DFT results

Compound, Symmetry, Case, Method, Remark, Result, experiment
Co1 Pd2 Te2, "Ibam, orthorhombic", -, r2SCAN, the magnetic order is undecided, largest atomic moment 0.43 μB; magnetisation 0.00 T; size of the spin polarisation at Fermi level 0.00 %; lead of parallel spins over the best other order -1 meV per magnetic atom, -
Cu1 S1 Sc2, "Cmcm, orthorhombic", -, r2SCAN, "without scattering by electrons; metallic, and in good metals electrons carry most of the heat; the lattice part leaves out scattering by electrons, so may be too high", lattice thermal conductivity along a at 300 K by the Boltzmann equation in r2SCAN 8.82 W/(m K); lattice thermal conductivity along b at 300 K by the Boltzmann equation in r2SCAN 3.35 W/(m K); lattice thermal conductivity along c at 300 K by the Boltzmann equation in r2SCAN 10.49 W/(m K); mean lattice thermal conductivity with one isotope of each element at 300 K by the Boltzmann equation in r2SCAN 7.64 W/(m K); lattice thermal conductivity in its best direction at 300 K by the Boltzmann equation in r2SCAN 10.49 W/(m K), -
ordered CuIn0.5Ga0.5Te2, "I-4, tetragonal", -, HSE06, -, calculated least direct gap 1.22 eV, "CuIn0.5Ga0.5Te2 (alloy, I-42d): band gap = 1.27 eV (film, optical absorption)"
Co3 Fe2 Mn1, "P4/mmm, tetragonal", -, r2SCAN, -, shear modulus 126 GPa; Young's modulus 315 GPa, -
Li4 Ni3 O16 Sb2 Ti3, "C2, monoclinic", "temperature: 300, grain: 50", Boltzmann equation in r²SCAN+U, without scattering by spins, mean lattice thermal conductivity at 300 K by the Boltzmann equation in r2SCAN+U 6.90 W/(m K); lattice thermal conductivity in its worst direction at 300 K by the Boltzmann equation in r2SCAN+U 5.10 W/(m K); ratio of the best direction's lattice thermal conductivity to the worst's at 300 K by the Boltzmann equation in r2SCAN+U 1.67; mean lattice thermal conductivity in r2SCAN+U at 300 K in grains of 50 nm 3.7 W/(m K), -
Sr2Ta2O7, Cmcm, -, r²SCANh, -, net moment 0.00 μB per atom, -
Rh, Fm-3m, -, r2SCAN, -, volume 13.7 Å³ per atom, volume = 13.75 Å³/atom (diffraction)
Na3 O4 Sb1, "P2/c, monoclinic", -, r²SCAN+rVV10, -, shear modulus 54 GPa; Young's modulus 133 GPa, -
N6 Sc5 Ti1, "C2/m, monoclinic", -, r²SCAN with the coupling to phonons, -, Sommerfeld coefficient γ in r2SCAN 5.06 mJ/(mol K²), -
Ge1 S1 Se1, "I212121, orthorhombic", -, r²SCAN+rVV10, -, calculated band gap 2.08 eV, -
NaScCl4, Pbcn, (110) surface, r2SCAN, -, ionization potential 7.85 eV, -
Ba1 In6 Zn1, "P4/mmm, tetragonal", -, r2SCAN, -, volume 27.7 Å³ per atom, -
TiSiO3, C2/m, -, r²SCAN+U+rVV10, -, volume 12.2 Å³ per atom, -
Ge2 Ni7 Zn6, "Fd-3m, cubic", -, r2SCAN, -, net moment 0.00 μB per atom, -
Cd1 O5 Se2, "C2/c, monoclinic", -, DD-r²SCANH with spin-orbit coupling, -, calculated band gap 5.83 eV, -
Ca1 O2 Zn1, "Pnma, orthorhombic", -, r2SCAN, -, volume 11.9 Å³ per atom, -
ilmenite-type NaNbO3, "R-3, rhombohedral", -, r2SCAN, -, lattice thermal conductivity along a at 300 K by the Boltzmann equation in r2SCAN 6.08 W/(m K); lattice thermal conductivity along b at 300 K by the Boltzmann equation in r2SCAN 6.08 W/(m K); lattice thermal conductivity along c at 300 K by the Boltzmann equation in r2SCAN 2.89 W/(m K); free path beyond which half of the heat is carried at 300 K by the Boltzmann equation in r2SCAN 22.5 nm; mean lattice thermal conductivity with one isotope of each element at 300 K by the Boltzmann equation in r2SCAN 5.02 W/(m K); share of the heat-carrying phonons' scattering that is by four-phonon collisions in r2SCAN at 300 K 7.6 %, -
wolframite-type FeWO4, -, start: r²SCAN, G₀W₀@r²SCAN, -, band gap by G0W0 from r2SCAN 1.15 eV; least direct gap within one spin by G0W0 from r2SCAN 1.17 eV; splitting of the conduction edge between the spins by G0W0 from r2SCAN 0.00 eV; splitting of the valence edge between the spins by G0W0 from r2SCAN 0.00 eV, -
O1 Sc1 Sn1, "P4/nmm, tetragonal", -, r2SCAN, -, energy of formation -2.20 eV per atom, -
Fe1 P1 Ta1, "Pnma, orthorhombic", -, "Eliashberg theory (on r²SCAN's linear response, with PBEsol's spin-orbit correction)", -, "Sommerfeld coefficient γ in r2SCAN, with any correction for spin-orbit coupling 1.89 mJ/(mol K²); superconducting temperature by anisotropic Eliashberg theory in r2SCAN, with any correction for spin-orbit coupling 0.0 K; electron-phonon coupling λ 0.15; superconducting temperature by isotropic Eliashberg theory 0.0 K; product of λ and the phonons' mean square energy in r2SCAN, with any correction for spin-orbit coupling 144 meV²; logarithmic mean energy of the phonons that couple in r2SCAN, with any correction for spin-orbit coupling 25.2 meV", -
Fe1 Na1 Nd1 O6 W1, "P21, monoclinic", -, r2SCAN, -, density 7.01 g/cm³; energy above competing phases 21 meV/atom, -
B1 Ni4 Si1, "Pnma, orthorhombic", -, r2SCAN, -, energy of formation -0.40 eV per atom, -
O7 Sc2 Si2, "P21/m, monoclinic", -, r2SCAN, -, bulk modulus 127 GPa, -
Sc6Se2S, P21/c, -, PBEsol, -, resistivity at 300 K 153.1 μΩ cm, -
Bi1 O6 Sr2 Tm1, "P21/c, monoclinic", -, r²SCANh, without LO-TO splitting, top optical phonon 700 cm⁻¹, -
FeSi-type RuSi, P213, "temperature: 300, grain: 50, mass of: Si, mass: 72.6", "Boltzmann equation in r²SCAN, with Si's mass set to 72.6", -, "mean lattice thermal conductivity in grains of 50 nm at 300 K by the Boltzmann equation in r2SCAN, with one element's mass changed 6.19 W/(m K)", -
NdGaO3, Pnma, "gap: HSE06, wavelength: 589, thickness: 500", r²SCAN with independent particles and HSE06's gap, -, spread of the onset of absorption between polarisations 0.12 eV; absorption coefficient at 589 nm 0.00 per μm; limiting solar efficiency of a film 500 nm thick 0.0 %; electronic permittivity by independent particles 4.13; Abbe number 45.9, "electronic permittivity = 4.26 (along c, polarized infrared reflectance)"
ordered LiMg0.5Cd0.5P, "P-4m2, tetragonal", -, HSE06, -, lattice thermal conductivity in its best direction at 300 K by the Boltzmann equation in HSE06 3.94 W/(m K), -
Ni1 O6 Pt3, "Cmmm, orthorhombic", -, r²SCAN+U, -, shear modulus 75 GPa; Young's modulus 202 GPa, -
LiSb4Te7, P-3m1, "wavelength: 750, thickness: 10", r²SCAN+rVV10, -, least plasma energy over polarisations 1.00 eV; ratio of the second-greatest to the greatest of the three principal plasma energies 1; reflectance at 750 nm 57 %; plasmonic quality −ε1/ε2 at 750 nm 0.00; lightness L* 83; redness a* 0.00, -
CuCd2AlSe2S2, Cm, -, "strained cells' levels (r²SCAN, without spin-orbit coupling)", -, electrons' deformation potential 4.2 eV, -
Heusler Ni2MnSb, Fm-3m, -, PBEsol, -, energy of formation -0.08 eV per atom, -